formula, space group, system, method, remark, calculated electronic band gap [eV], expt.
CaScTiPt2, "I-4m2, #119", -, hybrid DFT (HSE06), -, 0.00, -
In5AsSb4, I-4, "(100) surface, 15.2 Å film", r²SCAN+D4, -, 0.89, -
(11-20)-oriented Nb4SnC2S surface, "P-6m2, #187", 8.1 Å thick, HISS, -, 0.00, -
L12 Ni3Fe, -, -, DFT (r2SCAN), -, 0.00, -
(110)-oriented CsCl-type LaTl surface, -, 13.9 Å thick, hybrid DFT (HSE06), -, 0.00, -
MnAl, "Pm-3m, #221", -, hybrid DFT (HSE06), -, 0.00, -
(010)-oriented InBi surface, "Pmmn, #59", 8.5 Å thick, hybrid DFT (HSE06), -, 0.00, -
FeNiTi2O6, "R3, #146", -, N12-SX, -, 2.41, -
CoPd, P21/m, -, PBEsol+DMFT, -, 0.00, "Pd0.5Co0.5 (alloy): band gap = 0 eV (metallic, no gap)"
(100)-oriented NiPS surface, "Pca21, #29", 10.9 Å thick, hybrid DFT (HSE06), -, 0.00, -
ordered Zr0.5Ti0.5GeTe, "P4mm, #99", -, PBEsol+DMFT, -, 0.00, -
(101)-oriented Ba3Ni2O6 surface, "I4/mmm, #139", 7.6 Å thick, hybrid DFT (HSE06), -, 0.99, -
Co2AuCu3Sn6, "P312, #149", -, rMS-RPBEl, -, 0.00, -
(100)-oriented Ti2Te surface, "I4/mmm, #139", 8.7 Å thick, HISS, -, 0.00, -
(010)-oriented Cs2ZnSi surface, "Cmcm, #63", 19.4 Å thick, HSE12s, -, 0.00, -
Ta2Mo2CN, "P-3m1, #164", -, MVS, -, 0.00, -
LaCrCl6, "Fm-3m, #225", -, hybrid DFT (HSE06), -, 3.26, -
AuPS2, "Pm, #6", "isolated sheet, 3-layer stack", MS-PBEl, -, 0.73, -
(001)-oriented PtSbAs surface, "P213, #198", 12.4 Å thick, rMS-RPBEl, doubtful: the gap is so narrow that the bands may be crossed or inverted, 0.08, -
RbAgZnS2, Cmme, -, DFT (PBEsol), -, 1.82, "RbAgZnS2 (alloy, I4/mmm): band gap = 2.05 eV (UV-vis diffuse reflectance)"
VCr, Cmmm, -, LDA (VWN), -, 0.00, -
La2InGe, "Amm2, #38", -, HSEsol, -, 0.00, -
CoNiCu4, "Cm, #8", -, hybrid DFT (HSE06), -, 0.00, -
(11-20)-oriented Ga4NP2As surface, "P3m1, #156", 3.7 Å thick, HLE17, -, 2.88, -
(11-20)-oriented ordered Cd0.8Zn0.2O surface, "R3m, #160", 7.0 Å thick, HISS, -, 2.56, "Cd0.8Zn0.2O (alloy, Fm-3m): optical gap = 2.52 eV (film, Optical gap)"
AlS, "C2/m, #12", -, PBEsol+D3(BJ), -, 1.30, -
VPdS2, "P-6m2, #187", -, HSEsol, -, 0.00, -
CaAuZn2, "P21/m, #11", -, SOGGA, -, 0.00, -
(11-20)-oriented Hf2InC surface, "R3m, #160", 9.8 Å thick, DFT (PBEsol), -, 0.00, "bulk Hf2InC (211 MAX phase, P63/mmc): band gap = 0 eV (a metal, no gap)"
Na2Li2PbSb2, -, "(10-11) film, about 8 Å thick (on the ordered crystal's own axes)", TM, -, 0.43, -
(11-20)-oriented SrIn2P2 surface, "R-3m, #166", 4.1 Å thick, SOGGA, -, 1.09, -
Ag5Al, -, "(11-20) film, about 9 Å thick ({110} on the underlying cubic axes), with Pd for the outermost Ag", DFT (PBEsol), -, 0.00, -